At the GLLB-SC level, rocksalt RbF [Fm-3m, no. 225] (-2% biaxial strain in the (110) plane) shows a calculated energy band gap of 11.19 eV. Measurements on unstrained RbF (Fm-3m) find a band gap of 10.3 eV.
According to PBEsol+D3(BJ), InGa3Se4 [Cm] (-1.6% biaxial strain in the (100) plane) has a calculated energy band gap of 1.00 eV.
According to r²SCAN+rVV10, rutile TiO2 [P42/mnm] has a calculated energy band gap of 2.24 eV. In the lab, it shows a band gap of 3.0 eV (rutile).
At the DFT (LDA) level, wurtzite ZnSe [P6_3mc, no. 186] shows a calculated energy band gap of 0.92 eV. Experiment gives it a band gap of 2.8 eV (wurtzite).
At the hybrid DFT (HSE06) level, a two-dimensional structure of ordered NbS1.5Se0.5 shows a calculated energy band gap of 0.00 eV.
At the optB88-vdW level, HfMoSi4 [Cmme] shows a calculated energy band gap of 0.00 eV.
At the PW91 level, ScZrVMn [Pmmm] (+4.5% shear strain between [100] and [010]) (remark: not the ground state) shows a calculated energy band gap of 0.00 eV.
At the DFT (r2SCAN) level, NiSi3P4 [I-42m, no. 121] shows a calculated energy band gap of 0.46 eV.
At the DFT-PBEsol level, YCaPS [P4/mmm, no. 123] (-1.6% biaxial strain in the (100) plane) shows a calculated energy band gap of 0.00 eV.
At the HSE06@PBE level, PbZnSe2 [Cm] shows a calculated energy band gap of 0.99 eV.
According to DFT-PBEsol, ordered NiSi0.5Ge0.5 [Pmc2_1, no. 26] (-1.5% uniaxial strain along [010]) has a calculated energy band gap of 0.00 eV.
According to vdW-DF-cx, LaScB2S6 [R-3] has a calculated energy band gap of 1.92 eV.
According to HSE03, Cu4As2Se [P-6m2, no. 187] has a calculated energy band gap of 0.00 eV.
At the PBE0@PBE level, wurtzite MgS [P6_3mc, no. 186] (+1.6% biaxial strain in the (0001) plane) shows a calculated energy band gap of 4.98 eV.
At the DFT-PBEsol level, ordered Sn0.25Ge0.75Se [Cm, no. 8] (remark: doubtful: the gap is so narrow that the bands may be crossed or inverted) shows a calculated energy band gap of 0.02 eV.
At the GW (G₀W₀@PBEsol) level, Ga2AlSb3 [Imm2] shows a calculated energy band gap of 0.78 eV.